DFT results

Task: estimate the DFT-r2SCAN result for Fe3Co2Ni in P4/mmm (+5.4% shear strain between [100] and [001]).
Answer: calculated electronic band gap 0.00 eV

Q: What does MACE-MPA-0 (machine-learned potential) give for Al8P7As in R3m, #160?
A: The mean atomic volume is 21.0 Å^3/atom.

Task: estimate the DFT-PBE result for Mg4Zn3O7 in R3m, #160 (4 GPa).
Answer: calculated minimum direct band gap 2.300 eV

Q: What does SevenNet-l3i5+D3(BJ) (machine-learned potential) give for Cd5HgZn2Se8 in P3m1, #156 (uniaxial ε_[0001] = +2%, ε⊥ = 0)?
A: The energy difference ΔE with respect to the unstrained lattice is 2.886 meV per atom and the uniaxial normal stress (compression negative) is 1.678 GPa.

Task: estimate the DFT-PBE result for Co4GeSi3 in R3 (-1% uniaxial strain along [11-20]).
Answer: energy difference ΔE with respect to the unstrained lattice 1.031 meV per atom and uniaxial normal stress (compression negative) -2.771 GPa

Q: What does DFT-PBE give for MgPd3 in Cmmm, #65 (-2.4% axial strain in the [001] direction)?
A: The unit-cell edge length a is 5.717 Å, the b-axis lattice constant is 7.543 Å, the lattice constant c is 2.877 Å, the calculated density is 9.198 g cm⁻³, the average nearest-neighbor distance ⟨dNN⟩ is 2.769 Å and the minimum first-shell distance around Mg is 2.769 Å.

Task: estimate the GFN1-xTB (tight binding) result for Ge3Si in P3m1, #156 (ε_biax = -0.75% in the (0001) plane) (remark: doubtful: the gap is so narrow that the bands may be crossed or inverted).
Answer: calculated electronic band gap 0.09 eV

Q: What does PW91 give for BiRuFe2O6 in R3, #146 (5 GPa) (remark: not the ground state)?
A: The net spin moment is 0.67 μ_B/atom.

Q: What does DFT-HSE06 give for Cs2Ge2Cl3Br3 in P-4m2, #115 (using the Cs2Sn2Cl3Br3 cell parameters)?
A: The calculated minimum direct band gap is 2.127 eV.

Task: estimate the DFT-PBEsol result for Co2PdNi in R-3m, #166.
Answer: mean atomic volume 11.6 Å^3/atom

Q: What does HSE06@PBE give for Rb2Au2I5Cl in Cm, #8 (ε_biax = -3% in the (100) plane)?
A: The calculated electronic band gap is 0.71 eV.

Q: What does MEAM (force field) give for Ni3Cu4 in C2/m, #12 (+1.5% axial strain in the [010] direction)?
A: The energy difference ΔE with respect to the unstrained lattice is 1.385 meV per atom and the uniaxial normal stress (compression negative) is 2.510 GPa.

Q: What does DFT-r2SCAN give for Ni3Ir in Pmm2?
A: The DOS within ~0.2 eV of EF is 1.352 states/eV per atom, the Fermi-surface average of vF is 2.275 10⁵ m/s, the spin polarization near the Fermi level is -56.35 % and the highest spin magnetic moment among all atomic sites is 0.835 Bohr magnetons.

Q: What does PET-MAD-S 1.6 (machine-learned potential) give for GaAl2As3 in I-4m2 (+2% uniaxial strain along [001], other dimensions held)?
A: The lowest zone-center optical phonon frequency (negative if imaginary) is 86.75 cm-1.

Task: estimate the DFT-PBE result for In3GaBr3 in Pm-3m, #221.
Answer: ΔEf -0.52 eV/atom

Q: What does DFT-PBE give for Cd4S3Se in P3m1, #156 (ε_biax = -1% in the (0001) plane)?
A: The harmonic average of the effective mass of holes over crystal directions is 0.314 m_0, the energy difference ΔE with respect to the unstrained lattice is 1.781 meV per atom and the avg. in-plane stress (+ = tension) is -0.879 GPa.

Q: What does SevenNet-l3i5 (machine-learned potential) give for MnFeCo6 in P4/mmm, #123?
A: The single-crystal elastic constant C44 is 144.2 GPa, the Poisson's ratio (Voigt–Reuss–Hill average) is 0.316, the vL (polycrystal) is 5.620 km s⁻¹, the shear sound speed (polycrystalline) is 2.915 km s⁻¹ and the Debye temperature (elastic) is 440.3 K.

Task: estimate the DFT-PBE result for WMo in Cmmm.
Answer: mean atomic volume 16.0 Å^3/atom

Task: estimate the DFT (LDA) result for HfTiTaN3 in P-3m1, #164.
Answer: DOS within ~0.4 eV of EF 0.376 states/eV per atom

Task: estimate the HSE06@PBE result for RbPt2S3 in R-3m.
Answer: calculated electronic band gap 2.17 eV

Q: What does PW91 give for NiCu2Hg in P4/mmm, #123?
A: The mean atomic volume is 14.0 Å^3/atom.

Q: What does PBE+U give for Cr2Sb3Nb3O14 in R-3m, #166?
A: The highest spin magnetic moment among all atomic sites is 2.970 Bohr magnetons.

Task: estimate the PBE+D3(BJ) result for SbTaCl8 in Cmmm, #65.
Answer: mean atomic volume 27.1 Å^3/atom

Task: estimate the SCAN result for Y2Ga2AlInN6 in P1 (+1.5% uniaxial strain along [001]).
Answer: average electron effective mass 0.38 m_0

Task: estimate the DFT-PBE result for ScInAlN3 in Imm2.
Answer: unit-cell edge length a 3.127 Å, b-axis lattice constant 4.529 Å, lattice constant c 9.403 Å, calculated density 5.706 g cm⁻³ and average nearest-neighbor distance ⟨dNN⟩ 2.141 Å

Q: What does GFN1-xTB (tight binding) give for WMoS4 in P-6m2 (+3% biaxial strain in the (0001) plane) (remark: doubtful: it relaxed to a cell whose proportions differ from the given one's by over 8%)?
A: The energy difference ΔE with respect to the unstrained lattice is 19.70 meV per atom and the avg. in-plane stress (+ = tension) is 5.798 GPa.

Task: estimate the DFT-r2SCAN result for Rh5B4 in P63/mmc, #194 (-1.5% axial strain in the [11-20] direction).
Answer: unit-cell edge length a 3.316 Å, lattice constant c 20.52 Å, calculated density 9.566 g cm⁻³, average nearest-neighbor distance ⟨dNN⟩ 2.113 Å, minimum first-shell distance around Rh 2.060 Å and d_max from Rh to its first coordination shell 2.310 Å
In experiments on unstrained Rh5B4 (P63/mmc), a = 3.306, c = 20.394 Å (diffraction). In experiments on unstrained Rh5B4 (hexagonal, P63/mmc), the density is 9.6 g/cm³ (theoretical density from lattice).

Task: estimate the rigid-ion Morse (force field) result for LiCrTiO4 in Imma, #74 ((010)-plane biaxial strain: +2.4%, cell clamped out of plane).
Answer: energy difference ΔE with respect to the unstrained lattice 11.90 meV per atom and avg. in-plane stress (+ = tension) 7.030 GPa

Q: What does PBE+D3(BJ) give for CrI2 in P21, #4 (remark: doubtful: the gap is so narrow that the bands may be inverted)?
A: The average electron effective mass is 0.88 m_0.

Q: What does DFT-HSE06 give for Pb2ZrTiO6 in Imm2, #44?
A: The calculated minimum direct band gap is 4.292 eV.

Task: estimate the DFT-PBEsol result for IrCu2Al3 in Fmm2, #42 (3 GPa).
Answer: mean atomic volume 13.4 Å^3/atom

Task: estimate the GFN1-xTB (tight binding) result for TiMo2SnS8 in C2/m, #12 (+1.5% axial strain in the [100] direction) (remark: doubtful: it relaxed to a cell whose proportions differ from the given one's by over 8%).
Answer: mean atomic volume 19.6 Å^3/atom